Task: estimate the r2SCAN result for PtFeMn4 in Cmmm, no. 65.
Answer: enthalpy of formation -0.23 eV atom⁻¹

Q: What does PBE give for MoYSbO6 in P21, no. 4?
A: The enthalpy of formation is -2.27 eV atom⁻¹.

When V2O5 (Pmmn) is measured, the formation enthalpy is -373 kcal/mol (298 K).
Task: estimate the r2SCAN+U result for V2O5 in Fdd2.
Answer: enthalpy of formation -2.24 eV atom⁻¹

Q: What does r2SCAN give for NbLu2LiO6 in P21/c, no. 14?
A: The enthalpy of formation is -3.31 eV atom⁻¹.

Experimentally, GeS2 (P21/c) has a formation enthalpy of -125 kJ/mol (at 298 K, by fluorine bomb calorimetry).
Task: estimate the r2SCAN+D4 result for GeS2 in P42/nmc.
Answer: enthalpy of formation -0.37 eV atom⁻¹

Task: estimate the r2SCAN+rVV10 result for Hf2CN4 in C2/m, no. 12.
Answer: enthalpy of formation -1.32 eV atom⁻¹

Task: estimate the r2SCAN+rVV10 result for RuMnCl6 in C2, no. 5.
Answer: enthalpy of formation -1.14 eV atom⁻¹

Q: What does HSE06 give for Hf2CuN3 in Cmcm, no. 63?
A: The enthalpy of formation is -1.17 eV atom⁻¹.

Task: estimate the PBE result for Mo2MnO7 in P42/m, no. 84.
Answer: enthalpy of formation -1.86 eV atom⁻¹

Q: What does r2SCAN+D4 give for Nb2TaBr7 in I4/mmm, no. 139 (non-spin-polarized)?
A: The enthalpy of formation is -1.04 eV atom⁻¹.

Task: estimate the r2SCAN result for NiLuSr3O6 in R-3c, no. 167.
Answer: enthalpy of formation -2.80 eV atom⁻¹

Q: What does r2SCAN+rVV10 give for BaAl(BO3)F2 (barium aluminum borate difluoride) in P63/m, no. 176?
A: The enthalpy of formation is -3.50 eV atom⁻¹.

Task: estimate the r2SCAN+rVV10 result for Al2MgTe4 in I-4, no. 82.
Answer: enthalpy of formation -0.69 eV atom⁻¹

Q: What does r2SCAN give for FeThB4 in P4/mmm, no. 123?
A: The enthalpy of formation is -0.52 eV atom⁻¹.

Q: What does PBE give for TaRuGe in P-62m?
A: The enthalpy of formation is -0.34 eV atom⁻¹.

Task: estimate the r2SCAN result for Cs4V2O7 in C2/m.
Answer: enthalpy of formation -2.47 eV atom⁻¹

Q: What does PBE give for Ba2Ca3Sb3 in P63/mcm?
A: The enthalpy of formation is -0.95 eV atom⁻¹.

Task: estimate the r2SCAN+U result for NiCuKF6 in F-43m, no. 216.
Answer: enthalpy of formation -2.24 eV atom⁻¹

Task: estimate the r2SCAN+U result for Mn3Pd2F10 in P21/c.
Answer: enthalpy of formation -2.34 eV atom⁻¹

Task: estimate the HSE06 result for Mg2KCsF6 in Fm-3m, no. 225.
Answer: enthalpy of formation -3.33 eV atom⁻¹

In the lab, CdSiP2 (I-42d) shows a formation enthalpy of -108.8 kJ/mol, or -0.2819 eV/atom.
Q: What does r2SCAN give for chalcopyrite cadmium silicon diphosphide?
A: The enthalpy of formation is -0.29 eV atom⁻¹.

Q: What does r2SCAN give for Re2WVB4 in Pmm2, no. 25?
A: The enthalpy of formation is -0.42 eV atom⁻¹.

As measured, TiRbCl3 (phase not stated) has a formation enthalpy of -246.6 kcal/mol.
Task: estimate the r2SCAN+rVV10 result for TiRbCl3 in P-6m2, no. 187.
Answer: enthalpy of formation -2.06 eV atom⁻¹

Q: What does r2SCAN+rVV10 give for MoMnTeO6 in P21212, no. 18?
A: The enthalpy of formation is -1.81 eV atom⁻¹.

Task: estimate the r2SCAN+rVV10 result for Bi2CaIBr3 in P21/m, no. 11.
Answer: enthalpy of formation -1.21 eV atom⁻¹

Q: What does r2SCAN give for PdSr2TeO6 in P21/c, no. 14?
A: The enthalpy of formation is -1.92 eV atom⁻¹.

Q: What does r2SCAN give for Gd3ONSe2 in C2/m, no. 12?
A: The enthalpy of formation is -2.51 eV atom⁻¹.

Q: What does HSEsol give for TaRbBr6 in F-43m, no. 216?
A: The enthalpy of formation is -1.28 eV atom⁻¹.

Task: estimate the r2SCAN result for V8Ta4H5 in P-6m2, no. 187.
Answer: enthalpy of formation -0.16 eV atom⁻¹

Q: What does r2SCAN+U+rVV10 give for MnBF6 in P21, no. 4?
A: The enthalpy of formation is -2.83 eV atom⁻¹.

Q: What does r2SCAN+U give for MoTaMn2O6 in R3, no. 146?
A: The enthalpy of formation is -2.44 eV atom⁻¹.

Q: What does r2SCANh give for Y2La2N2Te3 in C2/m, no. 12?
A: The enthalpy of formation is -1.92 eV atom⁻¹.